With DFT-r2SCAN, we obtain for the (105) surface plane of tetragonal YFe2Si2 (#139) a surface formation energy of 1.8 J m⁻².
Calculations on tetragonal strontium nickel tungstate with DFT-r2SCAN yield a K0 of 155 GPa.
Calculations on orthorhombic PtVO4 (#65) with r2SCAN+U yield a modulus of rigidity of 113 GPa and an E-modulus of 296 GPa.
With DFT-r2SCAN, we obtain for rhombohedral Mg5Ta3N8 (#166) a net magnetization of 0.0 Bohr magnetons per atom.
Calculations on orthorhombic hafnium carbodiimide (Hf(CN2)2) (#60) with r2SCAN+rVV10 yield a K0 of 48 GPa.
Calculations on the (20-21) surface plane of hexagonal La2RhSi3 (#191) with DFT-r2SCAN yield an E_vac − EF of 3.5 eV.
Calculations on hexagonal MnZnGa (#194) with DFT-r2SCAN yield a modulus of rigidity of 43 GPa and an E-modulus of 110 GPa.
With DFT-r2SCAN, we obtain for AgRhS2 (R3m) a first-stage gravimetric sulfur release capacity of 5.8 %.
With DFT-HSE06, we obtain for triclinic Sr2Cu(HSeO3)2(SeO3)2 (#2) a computed band gap Eg of 4.2 eV.
Calculations on orthorhombic Mn2CoGe (#44) with r2SCAN with spin-orbit coupling in second variation yield a r2SCAN orbital moment on the atom with the largest magnetic moment of 0.011 μ_B.
With r2SCAN+rVV10, we obtain for the (301) surface plane of tetragonal Th2Cu2Sn (#127) a surface formation energy of 1.5 J m⁻².
Calculations on rhombohedral Ba2Au17 (#166) (NM calculation) with DFT-r2SCAN yield a K0 of 112 GPa.
With the RPA on a reaction (on r2SCAN's orbitals), we obtain for orthorhombic MoNiSi (#62) an energy released on reaction with solid S (RPA) of 1.24 eV per S atom.
With AMSET (on r2SCAN's bands), we obtain for monoclinic Ag2Ga2TeS3 (#5) a μe in the photovoltaic cell of 328.4 cm²/(V s) and a μh in the photovoltaic cell of 31.4 cm²/(V s).
With DFT-r2SCAN, we obtain for MnCo4Pb6 (Cm) a computed band gap Eg of 0.0 eV.
With DFT-r2SCAN, we obtain for Nb2Ni3Ge (P63/mmc) an E_form of -0.4 eV per atom.
With r2SCAN+rVV10, we obtain for the (001) surface plane of monoclinic GdZrF7 (#4) a surface formation energy of 0.4 J m⁻².
Calculations on monoclinic Co2PS3 (#4) with DFT-r2SCAN yield a K0 of 135 GPa.
With DFT-r2SCAN, we obtain for trigonal UCu2As2 (#164) a net magnetization of 0.0 Bohr magnetons per atom.
With DFT-r2SCAN, we obtain for the (30-31) surface plane of hexagonal ScMoSi (#189) a surface formation energy of 2.1 J m⁻².
With DFT-r2SCAN, we obtain for Ti4MoCo (P3m1) a modulus of rigidity of 40 GPa and an E-modulus of 109 GPa.
With DFT-r2SCAN, we obtain for RuSi2 (Cmce) an E_form of -0.6 eV per atom. Measurements on RuSi2 (phase not stated) find a formation enthalpy of -16 kcal/mol (298 K).
With r2SCAN+rVV10, we obtain for NiBi3 (Pnma) a computed band gap Eg of 0.0 eV. Experimentally, it has a band gap of 0 eV (a metal, no gap).
With DFT-HSE06, we obtain for omeiite (OsAs2) an average volume per atom of 17 A^3/atom. In the lab, OsAs2 (Pnnm) shows a volume of 16.82 Å³/atom (diffraction).